formula  symmetry  system  experiment  theory  remark  result
CaTcF6  Fm-3m  -  -  GGA-PBEsol  -  heat of formation -2.70 eV/atom
tetragonal LaLu2Co2B2O3  #139  -  -  r2SCAN meta-GGA  -  heat of formation -1.87 eV/atom
monoclinic C6H12N2Te4Sn  #15  -  -  r2SCAN+rVV10  doubtful  CBM effective mass 1.60 m0
double perovskite Ba2UZnO6  -  -  highest zone-centre phonon 762 cm⁻¹ (powder, Raman)  GGA-PBEsol  without LO-TO splitting  highest optical phonon frequency at Γ 739 cm^-1
tetragonal RhIn2  #140  -  -  GGA-PBEsol  -  DOS near E_F (about ±0.4 eV) 0.494 states/eV per atom; G_Hill 40.54 GPa; polycrystalline Young's modulus (Hill) 106.5 GPa; elastic constant C11 136.4 GPa; elastic constant C12 98.35 GPa; elastic constant C13 57.79 GPa
tetragonal Ba3HfGeO7  #107  -  -  vdW-DF-cx  doubtful: it includes the strain energy of another functional's geometry  heat of formation -2.99 eV/atom
triclinic C6H12Se2  #2  at 2 GPa  -  rVV10  -  atomic volume 9.1 A^3/atom
monoclinic BF2  #14  at 0.5 GPa  BF2 (P21/c) at ambient pressure: volume 14.07 Å³/atom (diffraction)  PET-OMat-S+D3(BJ) (machine-learned potential)  -  atomic volume 13.5 A^3/atom
InScAl2N4  I-4m2  -  -  v2-sregTM  -  CBM effective mass 0.51 m0
tetragonal MgCuAs  #109  -  -  r2SCAN meta-GGA  -  density ρ 5.084 g/cm³; mean NN distance 2.512 Å; length of lattice vector a 3.867 Å; lattice constant c 14.22 Å; mean bond length between the Mg site and its 12 nearest neighbours 3.007 Å
orthorhombic Cd3Sn2SeTe4  #44  on the lattice of Pb3Sn2SeTe4  -  r2SCAN meta-GGA  -  DOS near E_F (about ±0.2 eV) 0.202 states/eV per atom
Hg2Zn3S5  R3m  -3% uniaxial strain along [1-100], other dimensions held  -  Stillinger-Weber (force field)  -  E_strain 7.707 meV atom⁻¹; uniaxial stress (tension positive) -3.565 GPa